Calculated properties

Within DFT (LDA), GaIn3Mg2O8 (#166) is found to have a computed largest energy gap near the Fermi level of 1.850 eV and a computed HOMO-LUMO gap of 1.850 eV.
Ir at the Si position (site 1 of 2) in SiO2 (#72) (16.7% Ir-doped) was studied in hybrid DFT (HSE06), where its computed largest energy gap near the Fermi level equals 2.092 eV, its computed HOMO-LUMO gap equals 2.092 eV, its net spin magnetisation per cell equals 1 μB and its maximum local spin moment equals 0.478 μB. Experimentally, undoped SiO2 (phase not stated) has a band gap of 9.0 eV (300 K).
A neutral O vacancy (next to 1 Ge and 2 Pd) in a sheet of Pd2GeO6 (27-atom cell) was studied in HISS, where its computed largest energy gap near the Fermi level equals 1.893 eV and its computed HOMO-LUMO gap equals 1.893 eV.
In7P3As4 (R3) was studied in hybrid DFT (HSE06), where its computed largest energy gap near the Fermi level equals 0.785 eV and its computed HOMO-LUMO gap equals 0.785 eV.
Within PBEsol+D3, InAl6P4As3 (R3m) is found to have a computed largest energy gap near the Fermi level of 1.106 eV and a computed HOMO-LUMO gap of 1.106 eV.
Sb at the S position (4-fold site) in Bi2OS2 (#67) (1 of 12 replaced) was studied in r²SCAN+D3(BJ) (remark: doubtful), where its computed largest energy gap near the Fermi level equals 0.265 eV. When undoped Bi2OS2 (tetragonal layered, CeOBiS2 type, P4/nmm) is measured, the band gap is 0.99 eV (powder, diffuse reflectance).
Within DFT (r2SCAN), orthorhombic PbO is found to have a computed largest energy gap near the Fermi level of 2.437 eV and a computed HOMO-LUMO gap of 2.437 eV. Experiment gives it a band gap of 2.8 eV (massicot (β), approximate value).
Within r²SCAN+rVV10, Tl at the Hg position in HgO (#154) (1 of 12 replaced) is found to have a computed largest energy gap near the Fermi level of 0.871 eV and a computed HOMO-LUMO gap of 0.000 eV. As measured, undoped HgO (Pnma) has a band gap of 2.19 eV (photoconductivity).
A neutral vacant Cd site (site 3 of 3) in Cd3MgS3Se (#156) (32-atom host supercell) was studied in r²SCAN+D3(BJ) (remark: doubtful), where its computed largest energy gap near the Fermi level equals 1.769 eV.
Within hybrid DFT (HSE06), Si at the As position in AlIn2As2Sb (#119) (1 of 10 replaced) is found to have a computed largest energy gap near the Fermi level of 0.699 eV and a computed HOMO-LUMO gap of 0.000 eV.
Within hybrid DFT (HSE06), a neutral vacant P site (site 2 of 4) in Ga2In3P4As (#8) (30-atom host supercell) is found to have a computed largest energy gap near the Fermi level of 1.185 eV and a computed HOMO-LUMO gap of 0.000 eV.
Ba at the Rb position in SnCdRb2Cl6 (#148) (1 of 8 replaced) was studied in hybrid DFT (HSE06), where its computed largest energy gap near the Fermi level equals 3.031 eV and its computed HOMO-LUMO gap equals 0.000 eV.
Within HISS, delafossite CuAlO2 (R-3m) is found to have a computed largest energy gap near the Fermi level of 4.502 eV and a computed HOMO-LUMO gap of 4.502 eV.
Within DD-RSH-CAM, Pb at the Sr position in Ag2SrS2 (#164) (1 of 9 replaced) is found to have a computed largest energy gap near the Fermi level of 2.607 eV and a computed HOMO-LUMO gap of 2.607 eV.
Within hybrid DFT (HSE06), CuAgBa2Te2F2 (#115) is found to have a computed largest energy gap near the Fermi level of 2.387 eV and a computed HOMO-LUMO gap of 2.387 eV.
Zn at the Ga position in Al5GaAs2Sb4 (#156) (1 of 4 replaced) was studied in SCAN (remark: doubtful: the moment doesn't fit the electron count, so bands are partly filled on this k-mesh), where its computed largest energy gap near the Fermi level equals 0.245 eV and its computed HOMO-LUMO gap equals 0.000 eV.